First-principles data

| crystal | symmetry | system | method | remark | result | measured |
|---|---|---|---|---|---|---|
| AlV$_3$O$_6$F$_2$ | #25 | - | r²SCAN+U | the magnetic order is undecided | total magnetic moment per atom 0.33 Bohr magnetons per atom | - |
| lithium aluminum tantalum nitride (LiAl$_2$TaN$_4$) | #31 | - | HSE06 | - | calculated energy gap 4.61 eV | - |
| titanium vanadium silicide (Ti$_3$VSi$_4$) | #6 | - | r2SCAN | - | bulk modulus K 162 GPa | - |
| PtGeO$_4$ | #10 | - | hybrid HSE06, Reuss's bound at 300 K | - | HSE06-calculated bulk modulus in the Reuss approximation at room temperature 262.5 GPa | - |
| LiNiCr(PO$_4$)$_2$ | #51 | - | r²SCAN+U | - | volumetric mass density 3.91 g/cm^3; decomposition energy (negative if stable) 26 meV/atom | - |
| sodium lead platinum oxide (NaPbPt$_6$O$_8$) | #200 | (221) surface plane | PBEsol | - | specific surface energy 1.23 J/m2 | - |
| titanium ruthenium oxide (TiRuO$_4$) | #14 | - | r2SCAN | - | maximum local magnetic moment 0.92 Bohr magnetons; J$_s$ 0.00 T; energy of the lowest non-ferromagnetic order relative to the ferromagnetic state -110 meV per magnetic atom | - |
| NiAlSi | F-43m | (110) surface, no spin | r2SCAN | - | WF 4.78 eV | - |
| lithium indium antimonide (LiInSb$_4$) | #62 | temperature: 600, bands: hse06, carriers: electrons, doping: 19 | strained cells' stresses (r²SCAN) | - | AMSET input longitudinal modulus 40 GPa | - |
| Ag$_2$CdSiTe$_4$ | #121 | temperature: 300 | Boltzmann equation in PBEsol | - | isotropic average of κ$_{ph}$ at room temperature from the Peierls-Boltzmann equation at the PBEsol level 1.24 W/mK; lowest directional κ$_L$ at room temperature from the PBEsol phonon Boltzmann transport equation 1.10 W/mK; κ$_L$,max/κ$_L$,min at room temperature from the PBEsol phonon BTE 1.19; average phonon linewidth-to-frequency ratio at room temperature from the Boltzmann transport equation with PBEsol 3.96 %; κ$_C$/(κ$_P$ + κ$_C$) at room temperature (PBEsol phonon BTE) 6.90 % | - |
| Pt3Zn2Te | I4/mmm | - | r²SCAN+rVV10 | - | enthalpy of formation -0.46 eV/atom | - |
| BeSn(PO$_4$)$_2$ | #5 | - | r2SCAN | - | shear modulus of elasticity 62 GPa; elastic modulus 150 GPa | - |
| Sr6Ca2ScO9 | P-31m | - | r2SCAN | - | enthalpy of formation -3.00 eV/atom | - |
| KCaCu2H6 | Fm-3m | - | r2SCAN | - | bulk modulus K 73 GPa | - |
| yttrium chromium oxide (Y$_2$CrO$_5$) | #62 | - | HSE06 | - | calculated smallest direct band-gap energy E$_g$,dir 2.95 eV; calculated band gap including spin-orbit coupling 2.95 eV | - |
| potassium gadolinium sulfide (KGdS$_2$) | #166 | - | HSE06 | - | cell volume per atom 26.6 Å^3/atom | volume 26.20 Å³/atom (303 K, diffraction) |